Computed values

Q: What does r²SCAN give for basic lead chromate (space group C2/m)?
A: The energy of formation is -1.67 eV per atom.
Experimentally, it has a formation enthalpy of -1172 kJ/mol (298.15 K, acid solution calorimetry).

Q: What does r²SCAN give for Na2SeO4 (space group Fddd)?
A: The hole self-trapping energy is 0.95 eV and the depth of the self-trapped hole's level is 2.51 eV.